Simulation summary

EAM (force field) run on tetragonal CoNi9Pt2 [P4/mmm, #123] finished: Voigt–Reuss–Hill shear modulus = 73.06 GPa, modulus of elasticity (Hill average) = 195.3 GPa, C11 = 256.0 GPa, C12 = 173.4 GPa, C13 = 172.6 GPa, C33 = 248.1 GPa
GGA-PBEsol run on orthorhombic titanium monosilicide [Cmmm, #65], +1% biaxial strain in the (010) plane finished: DOS within ~0.2 eV of EF = 0.528 states/eV per atom, average vF = 4.512 10⁵ m/s, strain energy Es = 1.526 meV atom⁻¹, average in-plane stress (σxx + σyy)/2 (tensile > 0) = 2.054 GPa
PBE+U run on monoclinic Ag6Fe2MnO6 [C2/c, #15] finished: theoretical k-mesh bandgap (can be wider than the actual bandgap, values under 0.1 eV given as 0) = 0.30 eV
GGA-PBEsol run on orthorhombic CdMnS3Zn [Imm2, #44], +0.75% biaxial strain in the (001) plane (remark: doubtful) finished: harmonic mean of the directional hole effective masses = 2.355 m_0
MACE-MPA-0 (machine-learned potential) run on monoclinic HfN6VZr4 [Pm, #6] finished: lowest optical phonon frequency at Γ (imaginary shown as negative) = 81.31 1/cm
revTPSS run on tetragonal Bi2ClO4Y [P4/mmm, #123], +1.5% uniaxial strain along [001] finished: electron band mass = 0.26 m_0
GGA-PBE run on tetragonal HfS8Zr3 [I-42m, #121] finished: enthalpy of formation = -1.3 eV atom⁻¹
GGA-PBE run on half-Heusler titanium nickel tin [F-43m, #216], +0.75% biaxial strain in the (001) plane (remark: without LO-TO splitting) finished: highest Γ-point phonon frequency = 240 1/cm; vs experimental value: unstrained TiNiSn (F-43m): highest zone-centre phonon = 255 cm⁻¹ (Raman spectroscopy)
GGA-PBE run on double perovskite barium yttrium tantalate [Fm-3m, #225] finished: static k value = 61; vs experimental value: static permittivity = 37.3 (ceramic, microwave frequency)
PET-OMat-S (machine-learned potential) run on trigonal GePb5Sn2 [P3m1, #156] finished: volume per atom = 39 Å3/atom
GGA-PBEsol run on orthorhombic GeNi2Si [Pmc2_1, #26], +2% biaxial strain in the (010) plane finished: lattice parameter a = 3.489 Å, cell length b = 5.505 Å, unit cell dimension c = 5.283 Å, ρ_calc = 7.139 g/cm3, mean distance to the closest neighbouring atom = 2.305 Å, minimum first-shell distance around Ge = 2.329 Å
vdW-DF-cx run on In3Al3N4P2 [P3m1], at 3 GPa finished: DOS within ~0.4 eV of EF = 0.086 states/eV per atom
r²SCAN run on cubic Laves phase Pd2Sr [Fd-3m, #227] finished: theoretical electronic band gap = 0.0 eV
GGA-PBE run on cubic tin telluride [Fm-3m, #225], on the lattice of GeTe finished: bulk modulus B = 88 GPa; vs experimental value: unstrained SnTe (rock-salt, Fm-3m): bulk modulus = 42 GPa
r²SCAN run on trigonal CMoNTi [P3m1, #156] finished: enthalpy of formation = -0.7 eV atom⁻¹
optB86b-vdW run on Br4CoMn, atomically thin sheet finished: work function φ = 5.8 eV